Simulation summary

When Tb (P63/mmc) is measured, the volume is 31.97 Å³/atom (diffraction).
Task: estimate the DFT (r2SCAN) result for hcp terbium metal (P6_3/mmc).
Answer: volume per atom 33 Å3/atom

In the lab, ErPt2 (Fd-3m) shows a volume of 18.11 Å³/atom (diffraction).
Task: estimate the revTPSS result for ErPt2 Laves phase.
Answer: volume per atom 18 Å3/atom

When CdTe (F-43m) is measured, the volume is 34.01 Å³/atom (diffraction).
Task: estimate the r²SCAN-L result for zincblende cadmium telluride (F-43m).
Answer: volume per atom 36 Å3/atom

Q: What does optB88-vdW give for BiO12P3Pb3 (Cc)?
A: The volume per atom is 15 Å3/atom.

In the lab, Ga4SnS7 (Pc) shows a volume of 22.91 Å³/atom (293 K, diffraction).
Q: What does PBE+D3 give for Ga4SnS7 (Pc) (remark: D3 may have made this false)?
A: The volume per atom is 23 Å3/atom.

Experiment gives AlI3 (P21/c) a volume of 41.17 Å³/atom (diffraction).
Q: What does PET-MAD (a learned potential that was trained on r²SCAN), at its own relaxed structure and not DFT's give for aluminium iodide (P2_1/c)?
A: The volume per atom is 44 Å3/atom.

Experimentally, ScPt (Pm-3m) has a volume of 17.45 Å³/atom (diffraction).
Task: estimate the r²SCAN0 result for B2 ScPt (Pm-3m).
Answer: volume per atom 18 Å3/atom

Experimentally, Mn2VGa (Fm-3m) has a volume of 14.15 Å³/atom (diffraction).
Q: What does DFT (PBEsol) give for Heusler Mn2VGa (Fm-3m)?
A: The volume per atom is 12 Å3/atom.

Q: What does DFT-LDA give for strontium hexaboride (Pm-3m)?
A: The volume per atom is 10 Å3/atom.

In the lab, CrSb2 (Pnnm) shows a volume of 22.59 Å³/atom (diffraction).
Q: What does HSE06+D3 give for chromium diantimonide (Pnnm) (remark: D3 may have made this false)?
A: The volume per atom is 22 Å3/atom.

Experiment gives ThRh3 (Pm-3m) a volume of 17.73 Å³/atom (diffraction).
Q: What does B3LYP give for ThRh3 (Pm-3m)?
A: The volume per atom is 18 Å3/atom.

Q: What does MS2 give for Al3Pt2 (P-3m1)?
A: The volume per atom is 16 Å3/atom.

Experiment gives GeP4Rb4S12 (C2/c) a volume of 27.35 Å³/atom (293 K, diffraction).
Q: What does rev-vdW-DF2 give for GeP4Rb4S12 (C2/c)?
A: The volume per atom is 27 Å3/atom.

Measurements on ScCl3 (R-3) find a volume of 26.11 Å³/atom (293 K, diffraction).
Q: What does rev-vdW-DF2 give for scandium(III) chloride (R-3)?
A: The volume per atom is 26 Å3/atom.

In the lab, BBi3O9Te (P63) shows a volume of 13.97 Å³/atom (293 K, diffraction).
Q: What does HSE06+D3 give for BBi3O9Te (P6_3)?
A: The volume per atom is 14 Å3/atom.

Measurements on CaTa2O6 (Pnma) find a volume of 12.41 Å³/atom (diffraction).
Task: estimate the PBE+D3 result for calcium metatantalate (Pnma).
Answer: volume per atom 12 Å3/atom

Q: What does BEEF-vdW give for Cr5Ge3 (I4/mcm)?
A: The volume per atom is 13 Å3/atom.

Measurements on TiOCl (Pmmn) find a volume of 17.14 Å³/atom (diffraction).
Task: estimate the RPBE result for titanium(III) oxychloride (Pmmn) (remark: it relaxed far from the starting structure).
Answer: volume per atom 21 Å3/atom

As measured, CaSnSiO5 (C2/c) has a volume of 12.13 Å³/atom (300 K, diffraction).
Q: What does optB88-vdW give for CaSnSiO5 (C2/c)?
A: The volume per atom is 12 Å3/atom.

Measurements on CsDyCdSe3 (Cmcm) find a volume of 31.00 Å³/atom (153 K, diffraction).
Task: estimate the r²SCAN+D3 result for CsDyCdSe3 (Cmcm).
Answer: volume per atom 31 Å3/atom

Task: estimate the r²SCAN+D4 result for β-pyrochlore CsO6Os2.
Answer: volume per atom 14 Å3/atom

Task: estimate the DFT (PBE) result for OsAl2 (I4/mmm).
Answer: volume per atom 14 Å3/atom

Measurements on B4Mn3 (Immm) find a volume of 8.24 Å³/atom (diffraction).
Task: estimate the DFT (PBEsol) result for B4Mn3 (Immm).
Answer: volume per atom 8 Å3/atom

In the lab, NdFeO3 (Pnma) shows a volume of 11.82 Å³/atom (293 K, diffraction).
Task: estimate the r²SCANh result for NdFeO3 (Pnma).
Answer: volume per atom 12 Å3/atom